{"compound": "Li2Ga", "space_group": "Cmcm", "method": "DFT (PBE)", "volume [Å³/atom]": 15.5, "measured": "volume = 15.83 Å³/atom (diffraction)"}
{"compound": "Tb2Ir3Cu", "space_group": "R-3m", "method": "DFT (r2SCAN)", "volume [Å³/atom]": 17.4}
{"compound": "Sc2NiSi2", "space_group": "C2/m", "method": "DFT (PBE)", "volume [Å³/atom]": 16.3}
{"compound": "Cu2PtCl6", "space_group": "C2/m", "method": "r2SCAN+rVV10", "volume [Å³/atom]": 22.5}
{"compound": "Ca7Se6Cl2", "space_group": "Fm-3m", "method": "r2SCAN+rVV10", "volume [Å³/atom]": 26.4}
{"compound": "NaRh4As3", "space_group": "P4/mmm", "method": "DFT (r2SCAN)", "volume [Å³/atom]": 16.7}
{"compound": "MgCrVO4", "space_group": "Imma", "method": "r2SCAN+U", "volume [Å³/atom]": 10.5}
{"compound": "UNi3Al2", "space_group": "P6/mmm", "system": "spin-paired calculation", "method": "DFT (r2SCAN)", "volume [Å³/atom]": 14.4}
{"compound": "TiMn2Pt3Sn3", "space_group": "Imm2", "method": "r2SCAN+rVV10", "volume [Å³/atom]": 19.7}
{"compound": "RbRhO2", "space_group": "P63/mmc", "method": "DFT (PBE)", "volume [Å³/atom]": 13.9}
{"compound": "Lu2MgZrO6", "space_group": "Cmc2_1", "method": "hybrid DFT (HSE06)", "volume [Å³/atom]": 12.1}
{"compound": "oP10-iron tetraboride", "method": "DFT (PBE)", "volume [Å³/atom]": 7.2, "measured": "volume = 7.28 Å³/atom (diffraction)"}
{"compound": "Na4ICl3", "space_group": "Cmcm", "method": "DFT (PBE)", "volume [Å³/atom]": 31.4}
{"compound": "Rb2LiCuCl6", "space_group": "Fm-3m", "method": "DFT (r2SCAN)", "volume [Å³/atom]": 24.0}
{"compound": "LiN", "space_group": "Immm", "method": "DFT (r2SCAN)", "volume [Å³/atom]": 8.9}
{"compound": "Mn4Rh5Ge", "space_group": "R-3m", "method": "r2SCAN+rVV10", "volume [Å³/atom]": 13.8}